Benchmark for C8H9Cl2NO4 (P-1)

Volume
- calculated, r²SCAN+rVV10: 10.17 Å³/atom
- expt.: 10.96 Å³/atom (303 K, diffraction)